Computed values

compound, symmetry, case, experiment, functional, mean atomic volume [Å^3/atom]
Ti3Mo, Immm, -, -, PET-MAD-S 1.6 (machine-learned potential), 17
C4H8I4Sn, P-421c, at 4.5 GPa, "C4H8I4Sn (P-421c) at ambient pressure: volume = 19.25 Å³/atom (298 K, diffraction)", r2SCAN+D3(BJ), 15
AgAl6CuNi2, P3m1, -, -, PBEsol, 15
TbRu4Au, F-43m, -, -, SevenNet-0 (machine-learned potential), 17
2H-CuO2Y, -, -, -, r2SCAN, 15
Cd5MgS5Se, Cm, -, -, PET-OMat-S+D3(BJ) (machine-learned potential), 25
CrIr4Ta8V3, Pm-3m, -, -, PET-OMat-S (machine-learned potential), 16
AlO4Zn2, I4/mmm, -, -, SevenNet-l3i5 (machine-learned potential), 10
Bi2Mo2O7, Fd-3m, -, -, PET-OMat-S (machine-learned potential), 14
IrRh7, Fm-3m, -, -, BLYP, 15
theophrastite (H2NiO2), -, -, "volume = 7.80 Å³/atom (293 K, diffraction)", LDA, 7
BaMoSe3, P6_3/mmc, pressurized to 1 GPa, -, MACE-MPA-0 (machine-learned potential), 25